1. rhombohedral Hf$_4$Zr$_3$N$_7$ (R-3m, rhombohedral), [0001] axis strained uniaxially by -0.5%: PBEsol unit cell dimension a 3.199 Å, c-axis length 54.55 Å, crystallographic density D$_x$ 11.19 g/cc, nearest-neighbor distance averaged over all atoms 2.241 Å, minimum first-shell coordination distance d$_{min}$ of Hf 2.221 Å, maximum distance from Hf to its first-shell neighbors 2.258 Å
2. orthorhombic BaZnF$_4$ (barium zinc fluoride) (Cmc2$_1$, orthorhombic), [100] axis strained uniaxially by +1%: r²SCAN unit cell dimension a 4.255 Å, lattice parameter b 14.46 Å, c-axis length 5.783 Å, crystallographic density D$_x$ 5.203 g/cc, nearest-neighbor distance averaged over all atoms 2.108 Å, minimum first-shell coordination distance d$_{min}$ of Ba 2.640 Å; vs experimental value: BaZnF4 (Cmc21): a = 4.197, b = 14.546, c = 5.839 Å (295 K, diffraction, on the paper's own axes)
3. LiH2OCl (Cmcm), +0.75% biaxial strain in the (100) plane: PBE unit cell dimension a 7.672 Å, lattice parameter b 7.870 Å, c-axis length 7.708 Å, crystallographic density D$_x$ 1.724 g/cc, nearest-neighbor distance averaged over all atoms 1.447 Å, minimum first-shell coordination distance d$_{min}$ of Li 2.033 Å; vs experimental value: LiH2OCl (Cmcm): a = 7.583, b = 7.681, c = 7.623 Å (diffraction, on the paper's own axes); unstrained LiH2OCl (tetragonal): density = 1.78 g/cm³
4. trigonal Hf$_2$WSiC$_4$ (P3m1, trigonal): r²SCAN unit cell dimension a 3.377 Å, c-axis length 11.11 Å, crystallographic density D$_x$ 9.342 g/cc, nearest-neighbor distance averaged over all atoms 2.002 Å, minimum first-shell coordination distance d$_{min}$ of Si 1.904 Å, maximum distance from Si to its first-shell neighbors 2.014 Å
5. In2GeSiO7 (Cm), +3.6% biaxial strain in the (001) plane: PBE unit cell dimension a 6.963 Å, lattice parameter b 9.182 Å, c-axis length 4.740 Å, crystallographic density D$_x$ 5.004 g/cc, nearest-neighbor distance averaged over all atoms 1.784 Å, minimum first-shell coordination distance d$_{min}$ of Ge 1.752 Å
6. Hf2TiS6 (C2/m), -1% biaxial strain in the (001) plane: r2SCAN+D3(BJ) unit cell dimension a 18.26 Å, lattice parameter b 3.521 Å, c-axis length 5.828 Å, crystallographic density D$_x$ 5.293 g/cc, nearest-neighbor distance averaged over all atoms 2.466 Å, minimum first-shell coordination distance d$_{min}$ of Hf 2.500 Å
7. rhombohedral Sb$_2$Te$_3$ (antimony tritelluride) (R-3m, rhombohedral), under biaxial strain of -1% in the (0001) plane: PBE+D3(BJ) unit cell dimension a 4.231 Å, c-axis length 30.14 Å, crystallographic density D$_x$ 6.676 g/cc, nearest-neighbor distance averaged over all atoms 3.026 Å, minimum first-shell coordination distance d$_{min}$ of Sb 2.997 Å, maximum distance from Sb to its first-shell neighbors 3.142 Å; vs experimental value: unstrained Sb2Te3 (R-3m): density = 6.5 g/cm³ (300 K); unstrained Sb2Te3 (trigonal, quintuple-layer structure, R-3m): a = 4.264, c = 30.458 Å
8. orthorhombic Fe$_3$C (triiron carbide) (Pnma, orthorhombic), under biaxial strain of -1.6% in the (001) plane: PBEsol unit cell dimension a 4.871 Å, lattice parameter b 6.561 Å, c-axis length 4.458 Å, crystallographic density D$_x$ 8.370 g/cc, nearest-neighbor distance averaged over all atoms 1.950 Å, minimum first-shell coordination distance d$_{min}$ of Fe 1.941 Å; vs experimental value: Fe3C (Pnma): a = 5.084, b = 6.745, c = 4.514 Å (160 K, diffraction, on the paper's own axes); unstrained Fe3C (Pnma): density = 7.7 g/cm³
9. rhombohedral PbGePAs (R3m, rhombohedral): rev-vdW-DF2 unit cell dimension a 3.949 Å, c-axis length 26.31 Å, crystallographic density D$_x$ 5.408 g/cc, nearest-neighbor distance averaged over all atoms 2.456 Å
10. NdOCl (Cmme): PBEsol unit cell dimension a 5.576 Å, lattice parameter b 5.605 Å, c-axis length 6.756 Å, crystallographic density D$_x$ 6.155 g/cc, nearest-neighbor distance averaged over all atoms 2.562 Å
11. tetragonal ordered Na$_{0.8}$Li$_{0.2}$Br (I4/mmm, tetragonal): PBE unit cell dimension a 4.218 Å, c-axis length 29.57 Å, crystallographic density D$_x$ 3.146 g/cc, nearest-neighbor distance averaged over all atoms 2.897 Å, minimum first-shell coordination distance d$_{min}$ of Li 2.799 Å, maximum distance from Li to its first-shell neighbors 2.983 Å
12. tetragonal ordered Zr$_{0.25}$Ti$_{0.75}$O$_2$ (P-4m2, tetragonal), [110] axis strained uniaxially by +0.75%: PBEsol unit cell dimension a 3.837 Å, c-axis length 9.835 Å, crystallographic density D$_x$ 4.161 g/cc, nearest-neighbor distance averaged over all atoms 1.965 Å, minimum first-shell coordination distance d$_{min}$ of Zr 2.012 Å, maximum distance from Zr to its first-shell neighbors 2.190 Å